Simulation summary

| Crystal | Space group | Case | Method | Remark | Result | measured |
|---|---|---|---|---|---|---|
| nonpolar layered hexagonal Al₀.₆₇Sc₀.₃₃N with its layers held flat and magnesium substituting for 8.33% of the cations and oxygen for 8.33% of the anions | - | relaxed lattice parameters and positions (zero stress), one Al₂₈Sc₁₆Mg₄N₄₄O₄ SQS, no configurational averaging | DFT-LDA | not checked against measurements | lattice parameter a 3.420 angstrom; lattice parameter c 4.253 angstrom | - |
| wurtzite GaN doped with 16.7% B on the cation sites | - | (0001) film, +1% biaxial strain, one Ga₄₀B₈N₄₈ SQS | DFT-LDA | not checked against measurements | lattice parameter a 3.079 angstrom; lattice parameter c 4.957 angstrom | - |
| wurtzite AlN with In on 25% of the cation sites, with the dopants filling adjacent basal planes in turn | - | stress-free, Al36In12N48 cell | HSE | not checked against measurements | lattice parameter a 3.203 angstrom; lattice parameter c 5.213 angstrom | - |
| AgAuZn₂ | No. 225 | - | r²SCAN | - | lattice parameter a 6.2844 angstrom | a = 6.294 Å (L2_1 Cu2MnAl type, slow cooled to room temperature) |
| polar o-ZrO₂ with 3.12% of the cations replaced by Sr and 1.56% of the O sites left vacant as compensation | - | (111) film, -3% biaxial strain, one Zr₃₁SrO₆₃ SQS | GGA-PBEsol | not checked against measurements | lattice parameter a 5.201 angstrom; b 5.006 angstrom; lattice parameter c 5.047 angstrom | - |
| polar orthorhombic (Pca21) HfO2 with Y on 12.5% of the cation sites and compensating vacancies on 3.12% of the O sites, with the dopants clustered on neighbouring sites | - | stress-free, Hf28Y4O62 cell | DFT-LDA | not checked against measurements | lattice parameter a 5.176 angstrom; b 5.025 angstrom; lattice parameter c 5.057 angstrom | - |
| LuPt₂Si₂ | No. 139 | - | r²SCAN | the lattice has imaginary phonons at 295 K in one or more functionals | lattice parameter a 4.1409 angstrom; c 9.7517 angstrom | a = 4.095, c = 9.939 Å (diffraction) |
| YNi₂Ge₂ | No. 139 | - | r²SCAN | - | lattice parameter a 4.038 angstrom; c 9.752 angstrom | a = 4.043, c = 9.763 Å (CeAl2Ga2 type) |
| polar orthorhombic (Pca21) Hf0.5Zr0.5O2 with Ba on 3.12% of the cation sites and compensating vacancies on 1.56% of the O sites | - | (001) film at +1% biaxial strain, one quasi-random Zr16Hf15BaO63 cell | r2SCAN+rVV10 | not checked against measurements | lattice parameter a 5.325 angstrom; b 5.093 angstrom; lattice parameter c 5.060 angstrom | - |
| Sn-doped polar orthorhombic (Pca2_1) HfO₂ with Sn on 3.12% of the cation sites and uncompensated vacancies on 1.56% of the O sites | - | relaxed lattice parameters and positions (zero stress), one Hf₃₁SnO₆₃ SQS, no configurational averaging | DFT-LDA | not checked against measurements | lattice parameter a 5.191 angstrom; b 4.969 angstrom; lattice parameter c 5.008 angstrom | - |
| Pca2₁ HfO₂ with 6.25% Al on cation sites and 3.12% F on anion sites | - | relaxed lattice parameters and positions (zero stress), one Hf₃₀Al₂O₆₂F₂ SQS, no configurational averaging | GGA-PBEsol | not checked against measurements | lattice parameter a 5.234 angstrom; b 4.999 angstrom; lattice parameter c 5.033 angstrom | - |
| Zn-Ti co-doped h-BN-like GaN (4.17% Zn, 4.17% Ti of cation sites), constrained to be planar | - | relaxed lattice parameters and positions (zero stress), one Ga₄₄Zn₂Ti₂N₄₈ SQS, no configurational averaging | GGA-PBEsol | not checked against measurements | lattice parameter a 3.314 angstrom; lattice parameter c 4.711 angstrom | - |
| h-BN-like GaN with 37.5% Sc substitution on the cation sublattice, layers constrained to be planar | - | relaxed lattice parameters and positions (zero stress), one Ga₃₀Sc₁₈N₄₈ SQS, no configurational averaging | r2SCAN+rVV10 | - | lattice parameter a 3.469 angstrom; lattice parameter c 4.529 angstrom | - |
| zinc blende AlN doped with 25% Y on the cation sites | - | relaxed lattice parameters and positions (zero stress), one Al₃₆Y₁₂N₄₈ SQS, no configurational averaging | DFT-LDA | not checked against measurements | lattice parameter a 4.547 angstrom | - |
| Fe₃Al₂Si₄ | No. 63 | axes a < c < b | r²SCAN | - | lattice parameter a 3.624 angstrom; lattice constant b 12.125 angstrom; c 9.981 angstrom | a = 3.669, b = 12.385, c = 10.147 Å (293 K, diffraction, on the paper's own axes) |
| delta-YH₂ | - | - | r²SCAN | - | lattice parameter a 5.201 angstrom | a = 5.205 Å |
| Ce-substituted Pca2₁ ZrO₂, 6.25% of cation sites | - | (111) film, -3% biaxial strain, one Zr₃₀Ce₂O₆₄ SQS | r²SCAN | not checked against measurements | lattice parameter a 5.229 angstrom; b 5.055 angstrom; lattice parameter c 5.091 angstrom | - |
| h-BN-like Al₀.₆₇Sc₀.₃₃N with 2.08% Lu substitution on the cation sublattice, layers constrained to be planar | - | relaxed lattice parameters and positions (zero stress), one Al₃₁Sc₁₆LuN₄₈ SQS, no configurational averaging | DFT-LDA | not checked against measurements | lattice parameter a 3.421 angstrom; lattice parameter c 4.238 angstrom | - |
| LuPt₂Si | No. 62 | unit cell chosen so that a > b > c | r²SCAN | - | lattice parameter a 7.171 angstrom; lattice constant b 6.930 angstrom; c 5.420 angstrom | - |
| Ga₀.₇₅Sc₀.₂₅N in the NaCl (B1) structure containing 25% aluminum on the metal sites | - | relaxed lattice parameters and positions (zero stress), one Ga₂₄Sc₁₂Al₁₂N₄₈ SQS, no configurational averaging | r²SCAN | - | lattice parameter a 4.259 angstrom | - |
| B2 AuZn | - | - | r²SCAN | the lattice has imaginary phonons at 295 K in one or more functionals | lattice parameter a 3.1486 angstrom | a = 3.152 Å (CsCl type (B2)) |
| (Be, Ge)-codoped w-GaN with Be on 8.33% and Ge on 8.33% of cation sites | - | relaxed lattice parameters and positions (zero stress), one Ga₄₀Be₄Ge₄N₄₈ SQS, no configurational averaging | DFT-LDA | not checked against measurements | lattice parameter a 3.122 angstrom; lattice parameter c 5.090 angstrom | - |
| h-BN-like GaN with 16.7% Gd substitution on the cation sublattice, layers constrained to be planar | - | 0% biaxial strain relative to the wurtzite phase's (0001) plane, one Ga₄₀Gd₈N₄₈ SQS cell | r2SCAN+rVV10 | not checked against measurements | lattice parameter a 3.290 angstrom; lattice parameter c 5.208 angstrom | - |
| perovskite-structured CaTiO₃ | - | (110) film clamped to the lattice of SrRuO3, space group Pna21, pseudocubic axes a ≤ b | DFT-LDA | not checked against measurements | lattice parameter a 3.769 angstrom; lattice constant b 3.769 angstrom; c 3.864 angstrom; unit-cell volume per formula unit (V/Z) 54.83 Å^3; mean interoctahedral B–X–B bond angle 153.0 °; greatest deviation of any interaxial angle from 90° 2.9 ° | - |